Simulation summary

TM run on Mg5 S2 Se2 Te1 (space group R3m, rhombohedral) finished: cell volume per atom = 25.7 Å³/atom
DFT-LDA run on CuIr3 (space group Cmmm) (remark: doubtful: it includes the strain energy of another functional's geometry) finished: E_f = 0.18 eV per atom
HSE03+SOC run on S1 Sc4 Se3 Te2 (space group C2, monoclinic), -1% equibiaxial strain in (010) finished: calculated minimum vertical band gap = 1.670 eV, E_strained − E_unstrained = 2.108 meV per atom, average in-plane stress (tensile positive) = -1.291 GPa
PBEsol+D3(BJ) run on Cd1 Mg2 S5 Zn2 (space group Cm, monoclinic) finished: orientationally averaged effective hole mass (harmonic average) = 0.669 mₑ
HSE06 hybrid DFT run on Ag2 Cu1 S4 Sb1 (space group I-42m, tetragonal) finished: softest optical mode frequency at q = 0 (negative if unstable) = 44.09 1/cm
r2SCAN meta-GGA run on α-Sc finished: cell volume per atom = 24.9 Å³/atom; vs experiment: volume 25.00 Å³/atom (diffraction)
rSCAN run on Br1 Cs1 H1 I1 (space group Pm, monoclinic) finished: calculated minimum vertical band gap = 4.518 eV
r2SCAN+D3(BJ) run on Ba1 Bi2 S6 (space group P-31m, trigonal) finished: calculated band gap Eg = 0.51 eV
DFT (PBEsol) run on Au2Al2S2TeSe (space group P1) finished: E_f = -0.51 eV per atom
HISS run on Pb3 Se4 Sn1 (space group R-3m, rhombohedral), -1% equibiaxial strain in (0001) finished: cell volume per atom = 28.3 Å³/atom
WC run on GaAlSb2 (space group R3m), +1.2% biaxial strain in the (0001) plane finished: cell volume per atom = 29.3 Å³/atom
HSE06 hybrid DFT run on La1 O4 P1 (space group I41/a, tetragonal) finished: ΘD (elastic) = 425.8 K